First-principles data

Within r²SCAN+rVV10, Rb3KLi2Bi2 (space group P3m1) is found to have a ⟨V_Bader⟩(Rb) of 33.3 Å³, a ⟨V_Bader⟩(K) of 26.1 Å³, a ⟨V_Bader⟩(Li) of 5.6 Å³ and a ⟨V_Bader⟩(Bi) of 83.2 Å³.
Within DFT-r2SCAN, Pt4 Rh1 Ta5 (space group P4/mmm) is found to have a width of the hyperbolic region of 0.00 eV and a mean interband ε″ (800–2500 nm) of 30.
Within DFT-r2SCAN, Ba1 O2 (space group Cmce) is found to have an electron effective mass me* along the b direction of 2.8 m0, an electron effective mass along [001] of 3.5 m0 and an effective mass of electrons along the crystallographic a axis of 17 m0.
Within DFT-r2SCAN, Ba5 N6 Si2 (space group C2/m) is found to have an electron DOS mass mde of 1.4 m0, a conduction-band effective DOS at 300 K of 4e+19 cm^-3, an energy difference between the first and second conduction bands of 0.10 eV, a hole effective mass mh* of 1.6 m0, a density-of-states mass md* for holes of 1.7 m0 and a Nv at 300 K of 5.5e+19 cm^-3.
Within DFT-r2SCAN, Ca1 Pb1 Pd1 (space group Pnma) (remark: metallic, and in good metals electrons carry most of the heat) is found to have a bulk modulus divided by modulus of rigidity of 3.24, a longitudinal sound velocity vL of 3.34 km s⁻¹, a transverse elastic wave velocity vt of 1.56 km s⁻¹, a Debye-averaged speed of sound of 1.76 km s⁻¹, a T_Debye of 182 K and a minimum lattice thermal conductivity of 0.43 W m⁻¹ K⁻¹.
C₁₅H₁₀BrFO₃S (space group P-1) was studied in r²SCAN+rVV10, where its principal EFG component Vzz at the S site equals 1.40 ×10²¹ V/m², its EFG asymmetry (S) equals 0.40, its magnitude of the S quadrupole coupling constant equals 2.35 MHz, its highest S NQR frequency equals 1.21 MHz, its principal EFG component Vzz at the Br site equals 74.5 ×10²¹ V/m² and its EFG asymmetry (Br) equals 0.08.
Within DFT-r2SCAN, Ca3 Cr1 N4 (space group Pbca) is found to have a ΔEf of -1.18 eV atom⁻¹.
Within r²SCAN+rVV10, Bi5 Ca2 Pd3 (space group Cmc2₁) is found to have a theoretical energy band gap of 0.00 eV.
Within r²SCAN+rVV10, As1 Bi1 Sb2 Sr6 (space group P2₁/c) is found to have a splitting of the top two valence bands of 0.00 eV.
Within DFT-r2SCAN, Ge1 Nb1 Pd1 (space group Pnma) is found to have a magnitude of the Pd quadrupole coupling constant of 24.9 MHz, a highest Pd NQR frequency of 6.90 MHz, a principal EFG component Vzz at the Ge site of 2.93 ×10²¹ V/m², an EFG asymmetry (Ge) of 0.03, a magnitude of the Ge quadrupole coupling constant of 13.9 MHz and a highest Ge NQR frequency of 2.31 MHz.
6H-perovskite Ba₃DyRu₂O₉ was studied in r²SCAN shifted to the HSE06 gap (remark: 4f levels left out), where its theoretical onset energy in excess of the band gap Eg equals 0.10 eV, its direct-transition absorption onset at α = 10 × 10⁴ cm⁻¹ equals 1.90 eV, its coefficient of direct absorption for 589 nm light equals 3.6 per μm and its theoretical maximum power conversion efficiency of a 0.5 μm thick solar cell from direct absorption equals 25.5 %.
Within DFT-r2SCAN, YMg3Pd12 (space group P4/mmm) is found to have a CIE L* of 78, an a* (CIELAB colour) of 1, a b* of -4 and a CIELAB chroma of 4.
Within DFT-r2SCAN, Ca2 P1 Pt2 (space group C2/c) is found to have a real part of the relative permittivity at 633 nm of 3.4 and an imaginary relative permittivity (2nk) at 633 nm of 10.
Within r²SCAN+rVV10, Ag1 Se3 Te1 (space group C2/m) is found to have a R(450 nm) of 38 %, a R(550 nm) of 36 %, a R(633 nm) of 32 % and a R(650 nm) of 32 %.
Within DFT-r2SCAN, Ni2 Sc5 Si1 (space group I4/mcm) is found to have a principal EFG component Vzz at the Ni site of -3.95 ×10²¹ V/m², an EFG asymmetry (Ni) of 0.92, a magnitude of the Ni quadrupole coupling constant of 15.5 MHz, a highest Ni NQR frequency of 8.75 MHz and a principal EFG component Vzz at the Si site of -0.01 ×10²¹ V/m².
Ga3 Hf4 (space group P6/mmm) was studied in DFT-r2SCAN, where its ⟨V_Bader⟩(Hf) equals 18.0 Å³ and its ⟨V_Bader⟩(Ga) equals 19.0 Å³.
Within r²SCAN shifted to the HSE06 gap, Ca1 Cs3 F9 Hg2 (space group P-3m1) is found to have a direct-transition absorption onset at α = 1 × 10⁴ cm⁻¹ of 4.23 eV, a theoretical onset energy in excess of the band gap Eg of 0.19 eV, a direct-transition absorption onset at α = 10 × 10⁴ cm⁻¹ of 5.90 eV, a coefficient of direct absorption for 589 nm light of 0.00 per μm and a theoretical maximum power conversion efficiency of a 0.5 μm thick solar cell from direct absorption of 0.0 %.
Within DFT-r2SCAN, Ag1 Hf8 Pd3 (space group P4/mmm) is found to have a Hf 5d PDOS at EF (states/eV/Hf atom) of 0.56, a Pd 4d PDOS at EF (states/eV/Pd atom) of 0.23 and an Ag 4d PDOS at EF (states/eV/Ag atom) of 0.049.
Within DFT-r2SCAN, Cu2InGaSe4 (space group I-42m) is found to have a principal EFG component Vzz at the Cu site of -0.95 ×10²¹ V/m², an EFG asymmetry (Cu) of 0.00, a magnitude of the Cu quadrupole coupling constant of 5.05 MHz, a highest Cu NQR frequency of 2.53 MHz, a principal EFG component Vzz at the In site of 2.50 ×10²¹ V/m² and an EFG asymmetry (In) of 0.00.
In1 O24 P6 Sb3 (space group Pc) was studied in DFT-r2SCAN, where its principal EFG component Vzz at the In site equals -4.35 ×10²¹ V/m², its EFG asymmetry (In) equals 0.87, its magnitude of the In quadrupole coupling constant equals 81.2 MHz and its highest In NQR frequency equals 12.7 MHz.
Within DFT-HSE06, Ba1 O5 Ti2 (space group C2) is found to have a theoretical minimum direct band gap of 4.21 eV and a theoretical Eg (with SOC) of 3.68 eV. As measured, it has a band gap of 3.4 eV (single crystal, optical absorption edge).
Within DFT-r2SCAN, Pt6 V1 Zn1 (space group P4/mmm) is found to have a modulus of the V atomic spin moment with SO coupling of 1.24 μB.
Cs1 Nb2 O8 U1 (space group P-3m1) was studied in DFT-HSE06, where its largest sphere-integrated U moment magnitude equals 0.89 μB.
Co2 La1 Sn2 (space group P4/nmm) was studied in DFT-r2SCAN, where its largest sphere-integrated spin magnetic moment equals 1.66 μB.